Crystal & Symmetry & System & Method & Remark & Result & observed \\
\hline
Zn$_4$Te$_3$Se & P-43m, No. 215 & - & HSE06@PBE & - & calculated band gap 1.97 eV & - \\
PtCuAl$_3$ & P3m1, No. 156 & - & DFT (PBEsol) & - & heat of formation -0.60 eV/atom & - \\
BN & Fmm2 & - & GW (G0W0@PBE) & - & calculated minimum direct energy gap 6.238 eV & BN (hexagonal (layered), P63/mmc): smallest direct gap = 6.42 eV (film, 300 K, photocurrent excitation spectroscopy) \\
half-Heusler ScPdSb & - & - & PET-OMAD-S (machine-learned potential) & - & Hill shear modulus 44.09 GPa; Hill-averaged Young's modulus 115.5 GPa; C11 145.9 GPa; C12 78.76 GPa; C44 52.91 GPa; maximum phonon frequency at Γ (simulation cell) 227.4 1/cm & - \\
trigonal Mg$_3$Sb$_2$ & - & - & DFT (r2SCAN) & - & cell volume per atom 26.2 Å³ per atom & volume = 26.18 Å³/atom (diffraction) \\
TaMoN & P4/nmm, No. 129 & - & DFT (r2SCAN) & - & N(E) within ~0.2 eV of E$_F$ 0.245 states/eV per atom & - \\
γ-TiAl & P4/mmm & at 8 GPa & DFT (PBEsol) & without LO-TO splitting & maximum zone-center phonon frequency (no LO-TO splitting) 347 1/cm & - \\
Zr$_2$P$_2$S & P-3m1, No. 164 & - & DFT (PBE) & - & heat of formation -0.96 eV/atom & - \\